First-principles data

## orthorhombic BaCaZr2O6 (space group Amm2), at the lattice parameters of BaSrZr2O6
PBEsol results
average nearest-neighbour interatomic distance: 2.149 angstrom
mean bond length between the Ca site and its 12 nearest neighbours: 2.913 angstrom

## rhombohedral perovskite KNbO3
PBE results
ΔE_f: -2.62 eV atom⁻¹
experimental value: KNbO3 (orthorhombic perovskite, Amm2): formation enthalpy -1336 kJ/mol (powder, 298 K, oxide melt solution calorimetry with thermochemical cycle)

## Ag
RPBE results
bulk modulus K: 74 GPa
experimental value: bulk modulus 100 GPa (fcc)

## monoclinic InP3O9 (space group Cc), under biaxial strain of -1.5% in the (001) plane
rSCAN results
calculated band gap: 5.48 eV
experimental value: unstrained InP3O9 (phase not stated): band gap 5.6 eV